Computed values

We ran r²SCAN+rVV10 on a (110)-oriented surface of SrAl2O4 in C2 and found that its surface formation energy is 1.55 J m-2.
We ran r²SCAN on ZrZnAl2 in P4/mmm and found that its modulus of rigidity (G) is 86 GPa and its modulus of elasticity is 205 GPa.
We ran r²SCAN on Gd4Mo4O11 in Pbam and found that its compression modulus is 178 GPa.
When Th4CdGa3 in Imm2 is calculated with r²SCAN, the magnetization M is 0.16 μB per atom.
When Li4Cr5Ti3O16 in P2/m is calculated with r²SCAN+U (remark: the magnetic order is undecided), the maximum on-site magnetic moment is 2.40 μ_B, the J_s is 0.08 T and the energy change from FM to the most stable non-FM ordering is -2 meV per magnetic atom.
We ran r²SCAN on ordered Hg0.2Cd0.8Te in R3m and found that its a-axis lattice thermal conductivity at 300 K (r2SCAN, phonon BTE) is 1.66 W/(m·K), its lattice contribution to the thermal conductivity along b at 300 K (Boltzmann transport, r2SCAN meta-GGA) is 1.66 W/(m·K), its κ_ph ∥ c (300 K, BTE, r2SCAN) is 1.18 W/(m·K), its mean free path above which phonons carry half of the heat at 300 K (Boltzmann transport, r²SCAN) is 32.8 nm, its r2SCAN-BTE orientationally averaged lattice thermal conductivity at 300 K in the isotopically pure limit is 1.51 W/(m·K) and its four-phonon scattering rate of heat-carrying phonons normalized to their total rate at 300 K (Boltzmann equation, r2SCAN functional) is 34.9 %.
When orthorhombic InS is calculated with HSE06, the calculated direct gap E_g^dir is 2.22 eV. Measurements on it find a smallest direct gap of 2.58 eV (orthorhombic, single crystal, 10 K, optical absorption).
When Rb2Au3In in Pmma is calculated with r²SCAN, the formation energy per atom is -0.39 eV atom⁻¹.
We ran r²SCAN on Cu6CdFe2Sn3S12 in I-4 and found that its magnetization M is 0.00 μB per atom.
We ran r²SCAN on Co5Si3 in P6_3/mcm and found that its modulus of rigidity (G) is 88 GPa and its modulus of elasticity is 231 GPa.
When stillwellite-type SrBPO5 is calculated with r²SCAN, the mean atomic volume is 11.6 Å³ per atom. In the lab, it shows a volume of 11.54 Å³/atom (diffraction).
When Sr7Au3 in P6_3mc is calculated with r²SCAN, the magnetization M is 0.00 μB per atom.